First-principles data

* Mo3S4Se4W (P3m1, trigonal), +1.5% uniaxial strain parallel to [11-20]: GFN1-xTB (tight binding) (remark: doubtful: it relaxed to a cell whose proportions differ from the given one's by over 8%) volume 18.7 Å³/atom
* Hf2RuNi (P4/mmm), -1% biaxial strain in the (001) plane: PET-OMAD-S (machine-learned potential) volume 16.0 Å³/atom
* KOTeV (Pmm2, orthorhombic): HSE06 hybrid DFT theoretical band gap 0.00 eV
* FePd6Pt (P4/mmm, tetragonal): MACE-MPA-0 (machine-learned potential) lowest optical phonon at the zone centre (negative if imaginary) 95.21 cm⁻¹
* Hg3S2Se (C2, monoclinic): PBE+D3(BJ) lowest optical phonon at the zone centre (negative if imaginary) 33.48 cm⁻¹
* BiSb3S6 (R3m): PET-OMAD-S+D3(BJ) (machine-learned potential) elastic constant C44 33.22 GPa
* Pb2ZrTiO6 (PZT 50/50) (Pmm2, orthorhombic), +2% uniaxial strain parallel to [001]: GGA-PBE (remark: doubtful) hole mass (harmonic mean over directions) 0.584 m_e
* Ge5P8Si (Pm, monoclinic), 4 GPa: PET-MAD-S 1.6 (machine-learned potential) volume 21.4 Å³/atom
* Cu3NbTi (I4mm, tetragonal): PET-OMat-S (machine-learned potential) lowest optical phonon at the zone centre (negative if imaginary) 120.9 cm⁻¹
* hexagonal close-packed aluminum, (0001) biaxial strain, ε = +0.5%: EAM (force field) lowest optical phonon at the zone centre (negative if imaginary) 119.0 cm⁻¹
* MnFeCo3Ni3 (R-3m): WC net magnetic moment 1.35 μB/atom
* PbGe (F-43m): GGA-PBE bulk modulus 36 GPa
* Li2MoO4 (Fd-3m): GGA-PBEsol theoretical band gap 3.94 eV
* SiGe (P63/mmc): DFT-LDA bulk modulus 86 GPa
* TiF3 (titanium trifluoride), two-dimensional (2D) nanosheet, +2% in-plane biaxial strain: r2SCAN meta-GGA theoretical band gap 0.46 eV
* GeSb2Sc2Se7 (P-3m1, trigonal), (0001) biaxial strain, ε = -1.5%: rev-vdW-DF2 lattice constant a 3.895 Å, lattice constant c 22.67 Å, density 5.344 g/cm³, mean distance to the nearest neighbour 2.748 Å, shortest distance from Sc to its first shell of neighbours 2.615 Å, longest distance from Sc to its first shell of neighbours 2.863 Å
* Lu2CdS4 (Fd-3m), -0.8% biaxial strain in the (001) plane: HSE06@PBE theoretical band gap 2.15 eV; vs lab value: unstrained Lu2CdS4 (Fd-3m): band gap 2.5 eV (powder, 300 K, optical)
* CdCoDy4 (F-43m, cubic): GGA-PBE formation energy -0.26 eV/atom
* monoclinic tungsten dioxide, lattice parameters set to HfO2 values: HSE06 hybrid DFT (remark: doubtful: the step to a band edge, which was taken from another method's bands, may not hold here) theoretical band gap 0.00 eV
* Sn3C2Ge (P3m1): MACE-MPA-0 (machine-learned potential) volume 20.0 Å³/atom
* Ga2Al2PAs3 (Cm): r2SCAN meta-GGA mean electron effective mass 0.12 m_e
* ZrSi2O6 (C222), +2% uniaxial strain along [100]: GGA-PBE theoretical smallest direct gap 5.272 eV
* SSe3V2, two-dimensional (2D) nanosheet: DFT-LDA density of states within about 0.2 eV of the Fermi level 0.696 states/eV per atom, spin polarisation near the Fermi level -19.12 %, largest spin moment on one atom 0.470 μB
* Ir2Au2Ga3Al3 (Pm): PET-MAD-S 1.6 (machine-learned potential) volume 16.5 Å³/atom
* PbAl2O4 (lead aluminate) (Cc, monoclinic), lattice parameters set to PbGa2O4 values: GGA-PBE theoretical band gap 3.77 eV
* Ba2NbO6Ti (P4/mmm, tetragonal), 5 GPa: MACE-MPA-0 (machine-learned potential) lowest optical phonon at the zone centre (negative if imaginary) 82.93 cm⁻¹
* Bi5SbTe9, two-dimensional (2D) nanosheet, -0.5% in-plane biaxial strain: r2SCAN+rVV10 theoretical smallest direct gap 1.375 eV
* L12 HfRh3, ε_biax = -3.6% in the (001) plane, all other strains zero: r2SCAN meta-GGA theoretical band gap 0.00 eV; vs lab value: unstrained HfRh3 (Cu3Au type, Pm-3m): band gap 0 eV (a metal, no gap)
* AlGaTi2 (P4/mmm, tetragonal), +3% uniaxial strain parallel to [110]: GGA-PBE theoretical band gap 0.00 eV
* TiZr3Se4Te4 (P3m1): rVV10 (remark: doubtful: it includes the strain energy of another functional's geometry) formation energy -0.98 eV/atom
* AlB3P4 (P-43m, cubic), +4.5% uniaxial strain parallel to [111]: GFN1-xTB (tight binding) theoretical band gap 0.26 eV
* alpha-gallium nitride: GW (G₀W₀@PBE) theoretical band gap 2.62 eV; vs lab value: band gap 3.4 eV (hexagonal)